DFT results

According to LDA, Fe2Co2Ni in I4mm has a lattice parameter a of 2.394 Å, a lattice constant c of 17.11 Å, a mass per unit volume of 9.761 g/cm³ and a mean nearest-neighbor separation of 2.374 Å.
According to GGA-PBE, ordered Ta0.5Nb0.5Co2 in P-3m1 (+1% biaxial strain parallel to (0001)) has a density of states within about 0.4 eV of the Fermi energy of 1.473 states/eV per atom, a spin polarisation near the Fermi level of -10.41 %, a maximum local spin moment of 0.994 μB, a ΔE vs. the undeformed cell of 2.444 meV atom⁻¹ and a mean biaxial stress (tension positive) of 3.806 GPa.
According to TPSS, Li2ZrSeO6 in R-3 (on the lattice of Li2ZrTeO6) has a calculated band gap of 2.07 eV.
According to rev-vdW-DF2, VGe2Sb in R3m has a density of states within about 0.2 eV of the Fermi energy of 0.821 states/eV per atom and an average electron speed at the Fermi level of 2.372 10⁵ m/s.
At the PET-OMat-S (machine-learned potential) level, InBP2 in R3m shows a volume of 18.3 A^3/atom.
At the GGA-PBEsol level, CsGaF4 in I-4m2 shows a mass per unit volume of 3.918 g/cm³.
According to GGA-PBE, chalcopyrite AgGaSe2 in I-42d (remark: without LO-TO splitting) has a maximum zone-center phonon frequency (no LO-TO splitting) of 230 cm^-1. In the lab, it shows a highest zone-centre phonon of 252.1 cm⁻¹ (polarised infrared spectroscopy).
At the GGA-PBE level, wurtzite CdTe in P63mc (-2% biaxial strain parallel to (0001)) shows a calculated band gap of 0.60 eV. Experimentally, CdTe (wurtzite, P63mc) has a band gap of 1.53 eV (nanostructure, micro-photoluminescence).
According to GGA-PBEsol, CoCuAl in F-43m has a density of states within about 0.2 eV of the Fermi energy of 0.832 states/eV per atom, an average electron speed at the Fermi level of 3.067 10⁵ m/s, an isotropically averaged Drude plasma energy of 4.166 eV and a direction-averaged resistivity scaling figure of merit (ρ0λ) of 10.70 10⁻¹⁶ Ω m².
According to LDA, LiNbO3 in Pm-3m (remark: doubtful: it includes the strain energy of another functional's geometry) has a formation energy of -2.72 eV atom⁻¹. As measured, LiNbO3 (hexagonal, R3c) has a formation enthalpy of -1365.2 kJ/mol (298 K).
At the GGA-PBEsol level, In3AlSb2As2 in C2 shows a formation energy of -0.16 eV atom⁻¹.
At the LDA level, Pb2Sn2TeSSe2 in P4/mmm (-0.75% biaxial strain in the (100) plane) shows a volume of 26.8 A^3/atom.